DFT results

RuCu2Al (F-43m) by HSE12s => lowest optical phonon at the zone centre (negative if imaginary) 175.5 cm⁻¹
delta′-NbN (P6₃/mmc, hexagonal), +1.6% uniaxial strain along [0001], other dimensions held by DFT (PBEsol) => density of states within about 0.2 eV of the Fermi level 0.206 states/eV per atom, mean Fermi velocity 4.392 10⁵ m/s, Drude plasma energy (mean over directions) 3.224 eV, Drude plasma energy (in the basal plane) 3.025 eV, Drude plasma energy (along c) 3.589 eV, resistivity times mean free path, ρλ (mean over directions) 22.76 10⁻¹⁶ Ω m² [lab value: NbN (Fm-3m): plasma energy 7.17 eV (film, 295 K, Drude-Lorentz fit to published optical spectra), plasma energy 8.89 eV (film, Drude-Lorentz fit to a published dielectric function)]
CsKRb₂Na₄Te₄ (I4mm, tetragonal) by MACE-MPA-0 (machine-learned potential) => bulk modulus 17 GPa
Na2ScO6Br (R-3), on the lattice of Na2ScO6I by rVV10 => lowest optical phonon at the zone centre (negative if imaginary) 57.76 cm⁻¹
Nb2PtAu (P4/mmm) by DFT (PBEsol) => bulk modulus 228 GPa
Li₃Sb (Pm3̄n, cubic) by sX-LDA => theoretical band gap 0.64 eV [lab value: Li3Sb (hexagonal, P63/mmc): band gap 1.0 eV (n-type)]
Bi₂Sn₃P₆ (R3m, rhombohedral) by r2SCAN+SOC => formation energy 0.13 eV/atom
In₃GaN₄ (P3m1, trigonal) by r2SCAN meta-GGA => volume 14.5 Å³/atom
trirutile-type MgTa₂O₆, +1.6% uniaxial strain along [110], other dimensions held by GLLB-SC => theoretical smallest direct gap 5.279 eV [lab value: unstrained MgTa2O6 (P42/mnm): band gap 4.28 eV (absorption edge in optical transmission)]
Pd₅Ag₄ (I4/mmm, tetragonal) by HISS => volume 16.1 Å³/atom
SrPt5 (P6/mmm), +2.4% biaxial strain in the (10-10) plane by HSE06 hybrid DFT => theoretical band gap 0.00 eV
LaIrH6 (R-3m), +2.4% biaxial strain in the (11-20) plane by r2SCAN meta-GGA => static dielectric constant 32.1